As4Ba3Cu2Mg2 (P-3m1), [11-20] axis strained uniaxially by +1% | HSE | computed energy gap: 0.92 eV
CrInPt2 (P4/mmm), +1.2% equibiaxial strain in (001) | r²SCAN | computed energy gap: 0.00 eV
Cd5SSeTe3 (Cm), +1.5% biaxial strain in the (001) plane | PBE0 | computed energy gap: 1.83 eV
W5Si3 (I4/mcm), at 12 GPa | HSEsol | computed energy gap: 0.00 eV; vs measured: W5Si3 (I4/mcm) at ambient pressure: band gap = 0 eV (a metal, no gap)
CrMn3Ni2 (Amm2), at 8 GPa | SCAN | computed energy gap: 0.00 eV
CS2 (Cmce), external pressure of 2 GPa | DD-PBE0 | computed energy gap: 4.33 eV
Al5Ga2P7 (R3m), [11-20] axis strained uniaxially by +1% | HSE | computed energy gap: 2.17 eV
CdGaSc (P-6m2) | GGA-PBEsol | computed energy gap: 0.00 eV
As2BaCa2OSr (I4mm) | DSH | computed energy gap: 1.62 eV
CdSn2Se2Te (Fmmm) | HSE | computed energy gap: 0.00 eV
LiLu2NbO6 (P21/c) | HSE | computed energy gap: 5.25 eV
LaPS (Pnma), +3% uniaxial strain along [100] | HSE | computed energy gap: 0.77 eV
BiPd5Zn (P4/mmm), +2% equibiaxial strain in (001) | AM05 | computed energy gap: 0.00 eV
beta-SSn (Cmcm), [010] axis strained uniaxially by +1.6% | HSEsol | computed energy gap: 0.48 eV; vs measured: unstrained SSn (orthorhombic layered, Pnma): band gap = 1.15 eV (80 K, optical absorption)
AsIn4N2P (Pmm2) | HSE | computed energy gap: 0.00 eV
AuPd5Sb3 (P63/mcm), external pressure of 2.5 GPa | r2SCAN+SOC | computed energy gap: 0.00 eV
SSe (P1), external pressure of 3 GPa | HSE06+D3 | computed energy gap: 2.00 eV
ordered Sc2Cd0.5Zn0.5Cu (R-3m), -0.75% equibiaxial strain in (0001) | r²SCAN | computed energy gap: 0.00 eV
Ga2In4Se3Te3 (P3m1), external pressure of 4 GPa | HSE06+D3 | computed energy gap: 0.94 eV
chalcopyrite CdSnAs2 (I-42d), -0.75% biaxial strain in the (110) plane | HSE | computed energy gap: 0.31 eV; vs measured: unstrained CdSnAs2 (chalcopyrite, I-42d): band gap = 0.26 eV
Ir8Ni (I4/mmm), [100] axis strained uniaxially by -1.5% | r²SCAN | computed energy gap: 0.00 eV
UNiGa5 (P4/mmm) | GGA-PBEsol (remark: not the ground state) | computed energy gap: 0.00 eV; vs measured: band gap = 0 eV (a metal, no gap)
ClGaS (Amm2) | HSEsol | computed energy gap: 3.76 eV
Ru3Ni3GeSi5 (P4mm) | HSE | computed energy gap: 0.00 eV
LaNi5 (P6/mmm), using the PuNi5 cell parameters | r²SCAN | computed energy gap: 0.00 eV; vs measured: unstrained LaNi5 (Haucke compound, P6/mmm): band gap = 0 eV (a metal, no gap)
F2GeO6P2 (P-3) | DD-r2SCANH | computed energy gap: 10.02 eV
LaAlSe2 (Cm), at 3 GPa | GW (G0W0 from r2SCAN) (remark: doubtful) | computed energy gap: 0.98 eV
Hf3Pb (Pm-3n) | SOGGA | computed energy gap: 0.00 eV
gamma-Si3N4 (Fd-3m), +1.6% uniaxial strain along [110], other dimensions held | HSE | computed energy gap: 4.53 eV; vs measured: unstrained Si3N4 (γ, spinel, Fd-3m): band gap = 5.05 eV (direct)
C8H6S2 (P21/c) | DD-r2SCANH | computed energy gap: 4.75 eV
CuIr3Pt4 (P4/mmm) | HSE03 | computed energy gap: 0.00 eV
Ba2IrNiZn6 (R-3m), +2% uniaxial strain along [1-100], other dimensions held | r²SCAN | computed energy gap: 0.00 eV